Calculated properties

orthorhombic intermetallic Nb3Al5 (Fmm2) was studied in SCAN, where its volume equals 16.7 Å³/atom.
Within vdW-DF3-opt1, AgAuS2 (C2/m) is found to have a volume of 19.9 Å³/atom.
NiAs-type PtSn (P63/mmc) (+1.6% biaxial strain in the (11-20) plane) was studied in HSEsol+SOC, where its volume equals 19.9 Å³/atom. Experiment gives unstrained PtSn (P63/mmc) a volume of 19.78 Å³/atom (diffraction).
Within PET-OMat-S+D3(BJ) (machine-learned potential), tetragonal Mg2Zn3O5 (magnesium zinc oxide) (I-4m2) (-2% biaxial strain in the (001) plane) is found to have a volume of 11.9 Å³/atom.
Within DFT (PBEsol), monoclinic AgCd2GaSeS3 (Cm) is found to have a volume of 23.6 Å³/atom.
zeta′-Au5Sn was studied in vdW-DF-cx, where its volume equals 18.1 Å³/atom. Experimentally, it has a volume of 17.88 Å³/atom (diffraction).
trigonal Sn3S2Se4 (P-3m1) (+3% biaxial strain in the (0001) plane) was studied in rVV10 (remark: doubtful: it relaxed to a cell whose proportions differ from the given one's by over 8%), where its volume equals 26.3 Å³/atom.
Within r2SCAN+SOC, φ-AgIn2 (I4/mcm) is found to have a volume of 22.4 Å³/atom. Experiment gives AgIn2 (I4/mcm) a volume of 22.17 Å³/atom (diffraction).
Within r2SCAN meta-GGA, NaHgSb (P4/nmm) is found to have a volume of 27.7 Å³/atom.
monoclinic Cd7S4TeSe2 (Cm) was studied in HSE06 hybrid DFT, where its volume equals 27.7 Å³/atom.
Within WC, hexagonal zinc telluride (P6422) is found to have a volume of 25.0 Å³/atom. In the lab, ZnTe (F-43m) shows a volume of 28.22 Å³/atom (diffraction).
Within HSE12s, tetragonal intermetallic IrPt2Zn (P4/mmm) is found to have a volume of 14.4 Å³/atom.
Within HSE06+D3(BJ), trigonal HfZrTiSe6 (hafnium zirconium titanium selenide) (P312) is found to have a volume of 22.6 Å³/atom.
rhombohedral Ge3Si3C2 (R3m) was studied in MACE-MPA-0 (machine-learned potential), where its volume equals 16.2 Å³/atom.
NiZrF6 (Fm-3m) was studied in r2SCAN meta-GGA, where its volume equals 16.0 Å³/atom.
Within DFT (PBEsol), orthorhombic intermetallic LaNi4Al (Cmmm) is found to have a volume of 14.4 Å³/atom.
Within GAM, TaVCN (P-3m1) is found to have a volume of 10.1 Å³/atom.
Within SevenNet-0 (machine-learned potential), rhombohedral CuSiAsO (R3m) is found to have a volume of 16.5 Å³/atom.
rhombohedral TiTa2VC3 (titanium tantalum vanadium carbide) (R3m) was studied in r2SCAN+D3(BJ), where its volume equals 11.4 Å³/atom.
tetragonal zirconium chloride (I-42m) (at 2 GPa) was studied in r2SCAN+D3(BJ), where its volume equals 26.9 Å³/atom. Experiment gives ZrCl4 (P2/c) at ambient pressure a volume of 27.82 Å³/atom (diffraction).
Within WC, cubic K2LiAlH6 (+1.6% biaxial strain in the (001) plane) is found to have a volume of 11.7 Å³/atom.
cubic intermetallic MgZrAuAg (F-43m) was studied in DFT (PBEsol), where its volume equals 18.4 Å³/atom.
cubic dimagnesium iron hexahydride (Fm-3m) (at 5 GPa) was studied in r2SCAN meta-GGA, where its volume equals 6.7 Å³/atom. Experimentally, Mg2FeH6 (Fm-3m) at ambient pressure has a volume of 7.38 Å³/atom (diffraction).
rhombohedral Li2MgC2O6 (R-3m) was studied in PBEsol0, where its volume equals 9.8 Å³/atom.